Simulation summary

At the PBEsol level, ordered CuIn0.5Ga0.5S2 (I-4) shows a lowest optical phonon at the zone centre (negative if imaginary) of 66.74 cm⁻¹, a mean electronic relative permittivity of 6.595, a long-wavelength refractive index (mean over directions) of 2.568 and a birefringence (extraordinary less ordinary index) of -0.040.
At the HSE06 level, Ga4Al3PAs6 (R3m) shows a lowest optical phonon at the zone centre (negative if imaginary) of 38.96 cm⁻¹.
According to PBEsol, Sr2PtCu3 (R-3m) has a lowest optical phonon at the zone centre (negative if imaginary) of 81.15 cm⁻¹, a resistivity from phonons at 300 K (in the basal plane) of 46.93 μΩ cm, a resistivity from phonons at 300 K (along c) of 33.89 μΩ cm, an electron-phonon coupling constant λ of 0.376 and an electrons' mean free path at 300 K of 5.425 nm.
At the rev-vdW-DF2 level, ZrV4Mo (F-43m) shows a lowest optical phonon at the zone centre (negative if imaginary) of 171.7 cm⁻¹.
According to r2SCAN, Tl2CdZnF6 (P4/mmm) (-1.2% biaxial strain in the (001) plane) (remark: doubtful: two programs disagree under PBEsol) has a lowest optical phonon at the zone centre (negative if imaginary) of -29.31 cm⁻¹.
At the N12 level, chalcopyrite silver gallium sulfide (uniaxial [001] strain of -0.75%) shows a lowest optical phonon at the zone centre (negative if imaginary) of 40.78 cm⁻¹, a mean electronic relative permittivity of 6.335 and a long-wavelength refractive index (mean over directions) of 2.517. As measured, unstrained AgGaS2 (I-42d) has an electronic permittivity of 5.7 (optical reflectivity). As measured, unstrained AgGaS2 (chalcopyrite, I-42d) has a refractive index of 2.4 (mid-infrared).
At the PET-OMat-S (machine-learned potential) level, CsRbK2ZnSb2 (R3m) shows a lowest optical phonon at the zone centre (negative if imaginary) of 18.60 cm⁻¹.
At the PET-MAD-S 1.6 (machine-learned potential) level, LiYTe2 (P3m1) shows a lowest optical phonon at the zone centre (negative if imaginary) of 77.94 cm⁻¹.
According to HSE06, SrTiSb (I4/mmm) has a lowest optical phonon at the zone centre (negative if imaginary) of 82.17 cm⁻¹.
According to rVV10, TlSrFCl2 (P21/m) has a lowest optical phonon at the zone centre (negative if imaginary) of 30.00 cm⁻¹.
At the r2SCAN level, Sr2Nb2Se7 (Cmc21) shows a lowest optical phonon at the zone centre (negative if imaginary) of -66.21 cm⁻¹.
According to PET-OMat-S (machine-learned potential), InGaSc4N6 (Cm) has a lowest optical phonon at the zone centre (negative if imaginary) of 110.3 cm⁻¹.
According to PBEsol, In2C3N6 (C2/m) (uniaxial [100] strain of +3%) has a lowest optical phonon at the zone centre (negative if imaginary) of 11.43 cm⁻¹.
According to PET-OMAD-S (machine-learned potential), MgWRh2 (P4/mmm) has a lowest optical phonon at the zone centre (negative if imaginary) of 136.6 cm⁻¹.
At the r2SCAN level, LaRh2Si2N (I4/mmm) (biaxially strained by +4.5% in the (100) plane) shows a lowest optical phonon at the zone centre (negative if imaginary) of 91.29 cm⁻¹.
According to PBEsol, ordered In0.6Ga0.2Al0.2P (Cm) (under 4 GPa) has a lowest optical phonon at the zone centre (negative if imaginary) of 56.42 cm⁻¹, a mean electronic relative permittivity of 10.10 and a long-wavelength refractive index (mean over directions) of 3.178.